Formula	Symmetry	Case	observed	Functional	Remark	Result
indium gallium sulfide (InGaS2)	P6_3mc	-	-	HSE06+D3(BJ)	-	calculated minimum direct band gap 2.006 eV
CuAu-ordered Ga2PAs	P-4m2	Se substituting for As, 25% Se	undoped Ga2PAs (alloy, F-43m): band gap = 2.0 eV (300 K)	r²SCAN	-	calculated maximum bandgap in the neighbourhood of the Fermi energy 0.994 eV; calculated gap between the highest occupied and lowest unoccupied levels 0.000 eV
AsP	R3m	(11-20) surface plane, 10.9 Å film	-	PBEsol	-	nearest-neighbor distance averaged over all atoms 2.358 Å; distance between the top and bottom atomic planes of the slab 9.304 Å; shortest interatomic distance 2.324 Å
cubic columbium carbide	-	(001) surface plane, 4.5 Å film	-	r²SCAN	-	density of states N(E) averaged over approximately E_F ± 0.2 eV 0.338 states/eV per atom
Mn2Fe3Ni7 intermetallic	Fmmm	-	-	PBEsol	doubtful: it relaxed to a cell whose proportions differ from the given one's by over 8%	formation energy per atom -0.01 eV per atom
KSn2Cl5	I4/mcm	-	-	PBE	-	mean atomic volume 29.7 Å³/atom
orthorhombic platinum monosilicide	Pnma	-	a = 5.93 Å (oP8, on the paper's own axes), density = 12.394 g/cm³ (MnP type, X-ray density)	PBE	-	a 5.657 Å; b lattice parameter 3.635 Å; cell parameter along the c axis 5.978 Å; crystal density 12.06 g/cc; nearest-neighbor distance averaged over all atoms 2.437 Å; shortest interatomic distance 2.437 Å
Sn2GeSi2	Imm2	-	-	MACE-MPA-0 (machine-learned potential)	-	bulk modulus B_0 61 GPa
MoSiC2	P3m1	-	-	PW91	-	density of states N(E) averaged over approximately E_F ± 0.4 eV 0.404 states/eV per atom
α-anhydrous cadmium sulfate	-	(100) surface plane, 6.5 Å film	-	PBEsol	-	electron affinity 4.61 eV
Ru2Ni intermetallic	P-3m1	-	-	LDA	-	density of states N(E) averaged over approximately E_F ± 0.4 eV 1.294 states/eV per atom
w-aluminium nitride	-	(10-10) surface plane, 5.4 Å film	AlN (P63mc): ionisation energy = 9.5 eV (air-exposed epitaxial film, unchanged after sputter and anneal, synchrotron ARUPS)	SCAN	-	E_vac − E_VBM 5.93 eV
CsNC	Amm2	neutral C-on-N antisite defect, 36-atom cell	-	PBEsol	-	total spin moment m_s of the cell 1 μB; largest local magnetic moment (spin contribution) 0.155 μB
γ′-TaCo3	-	(111) surface plane, 4.1 Å film	-	PBE	-	density of states N(E) averaged over approximately E_F ± 0.2 eV 1.880 states/eV per atom
Hf2Sn2Te3SSe4	-	2D sheet	-	PBEsol	-	density of states N(E) averaged over approximately E_F ± 0.4 eV 0.299 states/eV per atom
LaCeO2Te	I4mm	-	-	PBE	-	formation energy per atom -2.88 eV per atom